First-principles data

r2SCAN+rVV10 predicts that TbInSb2 (P2_1/m, #11) has a volume per atom of 26.9 Å³/atom. r²SCAN gives the R8 germanium (40-41) surface a work function Φ of 4.83 eV. As measured, Ge (Fd-3m) has a work function of 4.78 eV (single crystal, contact potential difference against a gold reference). r²SCAN gives Y4B (R-3m, #166) a volume per atom of 28.9 Å³/atom. r²SCAN gives the TaFe4P2 (221) surface (P4_2/mnm, #136) an E_surf of 1.73 J/m². r²SCAN predicts that Sr2TaP2 (P-1, #2) has a ΔH_f of -1.01 eV atom⁻¹. r2SCAN+rVV10 gives Li2C2O4·10H2O (P-1, #2) a computed energy gap of 4.13 eV. r²SCAN predicts that the MnGaAs2 (110) surface (I-42d, #122) has a work function Φ of 5.09 eV. r2SCAN+U gives Y2CuFeO5 (P31m, #157) a volume per atom of 13.8 Å³/atom.